According to PBE+U, Sr4Ni6TeO16 (space group Fmm2) has an E_form of -1.64 eV per atom.
According to HSE06@PBE, In6P5As (space group P3m1) has a calculated Eg^dir of 0.797 eV.
At the HSE06 level, VBrCl (space group Cm) shows a maximum local spin moment of 2.460 μB.
According to PBE+D3(BJ), WMoS4 (space group P-6m2) (at 1 GPa) has an average volume per atom of 17.0 Å3/atom.
At the HSE06@PBE level, tetragonal SrC2 (space group I4/mmm) (-1.5% uniaxial strain along [110]) shows a calculated band-gap energy of 2.87 eV.
At the HSE06@PBE level, GeSiO4 (space group C2221) shows a calculated Eg^dir of 5.944 eV.
According to PBEsol, Ba2BiVO6 (space group Pm) has a D(EF) of 0.229 states/eV per atom, a spin polarization near EF of 73.33 % and a maximum local spin moment of 0.297 μB.
According to PET-OMat-S (machine-learned potential), Ta2V3CN4 (space group P3m1) (-2.4% biaxial strain in the (10-10) plane) has a strain-induced change in total energy of 27.93 meV atom⁻¹ and an average in-plane normal stress (+ tensile, − compressive) of -20.18 GPa.
According to PBE+U, Li4Rh3CoO8 (space group P-1) has an E_form of -1.64 eV per atom.
According to WC, SnO2 (space group Fd-3m) has a calculated band-gap energy of 1.33 eV. Measurements on SnO2 (P42/mnm) find a band gap of 3.6 eV (300 K, optical).
At the GFN1-xTB (tight binding) level, wurtzite GaAs (space group P63mc) (+1.2% uniaxial strain along [11-20]) shows a min. optical phonon freq. at Γ (imag. as negative) of 47.08 cm^-1.
According to r²SCAN, VFeP (space group F-43m) has a density of 6.135 g/cm³, an average nearest-neighbor distance ⟨dNN⟩ of 2.296 Å, a lattice parameter along the a axis of 5.303 Å and an avg. NN distance at the P site (4 neighbors) of 2.296 Å.